MgHf2Au3 (P4/mmm) by DFT (r2SCAN) => volume per atom 18.7 Å3/atom
Zr2In2N (R-3m) by DFT (r2SCAN) => DOS within ~0.2 eV of EF 0.435 states/eV per atom
wurtz-stannite AgCd2GaS4 by HISS => volume per atom 23.3 Å3/atom; vs measured: volume = 23.30 Å³/atom (293 K, diffraction)
Ba4Se2BrCl3 (Cm) by DFT-PBEsol => elastic Debye temperature θD 183.5 K
TaCrSiC3 (P3m1), with the lattice vectors of TaMoSiC3 by DFT (r2SCAN) => DOS within ~0.2 eV of EF 0.329 states/eV per atom, spin polarization near the Fermi level -45.48 %, largest atomic spin magnetic moment 2.156 Bohr magnetons
BeZn3S4 (P-43m), uniaxial strain ∥ [001]: -0.8% by DFT (r2SCAN) => lowest ω_opt(Γ) (< 0 if imaginary) 96.86 cm⁻¹, ⟨ε∞⟩ 5.319, direction-averaged n(0) 2.306, optical birefringence (extraordinary minus ordinary) -0.008
LiGaSi2O6 (C222), with the lattice vectors of LiAlSi2O6 by hybrid DFT (HSE06) => average nearest-neighbor distance ⟨dNN⟩ 1.655 Å, mean bond length between the Ga site and its 4 nearest neighbours 1.811 Å
CuAgBr2Cl2 (C2) by HSE06+D3(BJ) (remark: not the ground state; doubtful: the cell isn't fully relaxed) => ΔHf -0.51 eV per atom
AgRhSe2 (R3m) by PET-MAD-S 1.6+D3(BJ) (machine-learned potential) => ΔHf -0.33 eV per atom
NaCdP (F-43m) by HSEsol => volume per atom 21.0 Å3/atom
CuCd2GaSe4 (I-4), (110) in-plane biaxial strain of -2.4% by DFT-PBEsol => elastic strain energy 8.526 meV/atom, mean in-plane stress σ∥ (positive = tensile) -2.314 GPa
CGe12Si3 (P3m1) by PET-OMAD-S (machine-learned potential) => bulk modulus 74 GPa